Simulation summary

DFT-r2SCAN run on silicon(IV) oxide(010) slab (Pna2₁), 14.2 Å thick finished: ionization potential = 8.3 eV [expt.: SiO2 (amorphous): ionisation energy 9.4 eV]
DFT-PBEsol run on InGaAs₂(100) slab (C2), 14.8 Å thick finished: ionization potential = 4.9 eV
DFT-PBE run on TiSiO4 (Pmn21), (100) surface, 8.5 Å film finished: ionization potential = 6.2 eV
rVV10 run on Mo₂S₃Se (Pm), freestanding sheet, 4-layer slab (remark: doubtful) finished: ionization potential = 5.9 eV
revPBE run on SnGeSeTe(112̄0) slab (R3m), 4.2 Å thick finished: ionization potential = 4.5 eV
DFT-PBEsol run on magnesium metavanadate(010) slab (C2/m), 3.5 Å thick finished: ionization potential = 7.4 eV
PBE+D3(BJ) run on CuPt-ordered Ga₂PAs(112̄0) slab, 8.0 Å thick finished: ionization potential = 5.2 eV
rSCAN run on 2H-tungsten(IV) telluride, freestanding sheet, 4-layer slab finished: ionization potential = 4.8 eV
optB88-vdW run on CuPt-ordered InAlP₂(112̄0) slab, 8.1 Å thick finished: ionization potential = 5.7 eV
DFT-HSE06 run on 2H-aluminium nitride(101̄0) slab, 10.8 Å thick finished: ionization potential = 6.5 eV [expt.: AlN (P63mc): ionisation energy 9.5 eV (air-exposed epitaxial film, unchanged after sputter and anneal, synchrotron ARUPS)]
optB88-vdW run on KNaH₂(110) slab (P4/mmm), 15.4 Å thick finished: ionization potential = 3.8 eV
DFT-r2SCAN run on In₃Ga₂P₅(100) slab (I4̄m2), 4.1 Å thick finished: ionization potential = 5.5 eV
PBE+D3(BJ) run on InGaSe₂ (R3m), freestanding sheet, 1-layer slab (remark: doubtful) finished: ionization potential = 5.8 eV
DFT-HSE06 run on Sc₂InN₃(101̄0) slab (P3̄m1), 8.4 Å thick finished: ionization potential = 4.0 eV
vdW-DF run on MgCd₄Se₂Te₃(100) slab (I4̄m2), 9.0 Å thick finished: ionization potential = 5.4 eV
vdW-DF-cx run on GeAsSe, freestanding sheet finished: ionization potential = 5.7 eV
PBE+D3 run on copper thiogallate(100) slab (Pmn2₁), 7.5 Å thick finished: ionization potential = 5.3 eV
DFT-PBEsol run on In₂Al₃As₅(100) slab (Imm2), 4.1 Å thick finished: ionization potential = 5.4 eV
DFT-PBEsol run on TiGeO₄(010) slab (Cmmm), 9.8 Å thick finished: ionization potential = 7.5 eV
DFT-PBEsol run on wurtzite ZnO (P63mc), (10-10) surface, 11.2 Å film finished: ionization potential = 5.9 eV [expt.: ionisation energy 7.82 eV ((10-10) face)]
DFT-HSE06 run on Al₅PAs₄(112̄0) slab (R3m), 4.0 Å thick finished: ionization potential = 6.2 eV
HSE06@PBE run on SnSSe (P6₃mc), freestanding sheet, 1-layer slab (remark: doubtful) finished: ionization potential = 6.8 eV
WC run on triarsenic acid (P1̄), freestanding sheet, 1-layer slab finished: ionization potential = 7.7 eV
r2SCAN+rVV10 run on AlSc₂N₃(001) slab (I4/mmm), 6.5 Å thick finished: ionization potential = 3.1 eV